DFT results

Zr2ON2 (No. 61) | DFT-r2SCAN | E_form: -2.4 eV per atom
Nb2Rh9Te2 (No. 107) | DFT-r2SCAN | E_form: -0.5 eV per atom
HgZnBe2Te4 (I-4) | DFT-r2SCAN | E_form: -0.4 eV per atom
Ba4Sr4Ca4H5F19 (C2) | DFT-HSE06 | E_form: -3.3 eV per atom
ErPt5Ga2 (No. 139) | DFT-r2SCAN | E_form: -0.9 eV per atom
rhombohedral Bi2Te3 (No. 166) | r2SCAN+rVV10 | E_form: -0.3 eV per atom; vs observed: formation enthalpy = -79.21 kJ/mol (powder, 298 K, EMF of concentration cells)
TiPd3 (No. 194) | DFT (LDA) | E_form: -0.7 eV per atom
LaThB4C2 (Pbam) | DFT-r2SCAN | E_form: -0.5 eV per atom